Crystal  Space group  Case  Method  Average volume per atom [Å³/atom]  observed
L21 AuAgZn2  -  -  DFT (PBE)  16.1  volume = 15.60 Å³/atom (diffraction)
tetragonal MnFeCo3Ni3  P4mm  -  AM05  10.5  -
hexagonal TbYAl4  P6/mmm  -2.4% biaxial strain parallel to (11-20)  DFT (PBEsol)  19.7  -
rhombohedral Co2CrFe3O8  R-3m  +0.75% biaxial strain parallel to (0001)  rigid-ion Morse (force field)  10.5  -
tetragonal ordered Hf0.75Zr0.25O2  P-4m2  -  MACE-MPA-0 (machine-learned potential)  11.4  -
tetragonal RbCuMnS2  I-4m2  -0.5% biaxial strain parallel to (100)  SevenNet-l3i5 (machine-learned potential)  22.0  -
CoI2  P-3m1  -  DFT-LDA  24.6  -
hexagonal Pd3AgCuIn  P-6m2  at p = 2.5 GPa  PET-OMat-S (machine-learned potential)  15.9  -